Computed values

crystal, symmetry, theory, result, experiment
NaLi3SrP2, "R3m, #160", r2SCAN, average volume per atom 19.6 Å^3/atom, -
RbPt2Se3, "R-3m, #166", HSEsol, net magnetization 0.00 Bohr magnetons per atom, -
In4SiS4, "P-421c, #114", PBE, formation energy per atom -0.43 eV atom⁻¹, -
Li2(IO3)2(O2), "P1, #1", PBEsol, average volume per atom 15.2 Å^3/atom, Li2(IO3)2(O2) (P21/c): volume 14.40 Å³/atom (diffraction)
CsPSO6, P1, r2SCAN+rVV10, formation energy per atom -1.92 eV atom⁻¹, -
CoRuCl6, "R-3, #148", r2SCAN+U, calculated direct band gap 0.31 eV, -
scandium borate (ScBO3), "R32, #155", PBE, average volume per atom 10.4 Å^3/atom, ScBO3 (R-3c): volume 9.93 Å³/atom (diffraction)
Mg5B14, "P6/mmm, #191", PBE, modulus of rigidity 132 GPa; modulus of elasticity in tension 312 GPa, -
ZnNi4O5, "R3m, #160", r2SCAN+U, net magnetization 0.00 Bohr magnetons per atom, -
MnRhH2, R-3m, r2SCAN, average volume per atom 8.4 Å^3/atom, -
U3Pt3Ga8, "C2/m, #12", r2SCAN, largest atomic magnetic moment 2.56 μ_B; saturation magnetic polarisation Js 0.00 T; spin polarization ratio at the Fermi energy (absolute value) 0.0 %; FM stabilisation energy against the most favourable competing order -37 meV per magnetic atom, -
Cs2Ca(TeO3)2, "R-3m, #166", DD-r2SCANH with spin-orbit coupling, DD-r2SCANH minimum direct gap minus fundamental gap 0.14 eV, -
MnCrCl4, P21212, r2SCAN+U, average volume per atom 22.8 Å^3/atom, -
mercury(I) chloride (HgCl), "P-1, #2", r2SCAN+rVV10, crystallographic density Dx 7.47 g/cm^3; energy of cohesion 1.75 eV atom⁻¹, "Hg2Cl2 (I4/mmm): cohesive energy 631.21 kJ/mol (enthalpy of atomisation at 298 K); Hg2Cl2 (calomel, tetragonal, I4/mmm): density 7.15 g/cm³"
Sr2VMoO6, "I4/m, #87", r2SCAN+U, crystallographic density Dx 5.69 g/cm^3; energy relative to competing phases 6 meV per atom, -
Na2BeSi5, I-42d, PBE, crystallographic density Dx 2.24 g/cm^3; energy relative to competing phases 62 meV per atom; energy of cohesion 3.53 eV atom⁻¹, -